Computed values

According to HSE06, fergusonite YNbO4 (C2/c) has a calculated band gap of 5.24 eV. In experiments on YNbO4 (C2/c), the band gap is 4.55 eV (monoclinic fergusonite, powder, UV-vis diffuse reflectance).

According to r2SCAN, BeAl2SiN4 (Pc) has a volume of 9.3 Å³ per atom.

At the r2SCAN level, FIr2O3 (R-3m) (remark: the magnetic order is undecided) shows a magnetic moment of 0.07 μB per atom.

According to r2SCAN, YNb2Al4 (I4/mmm) has a density of 4.90 g/cm³, an energy above competing phases of 0 meV/atom, a cohesive energy of 4.96 eV/atom and a states at Fermi level of 0.44 per eV per atom.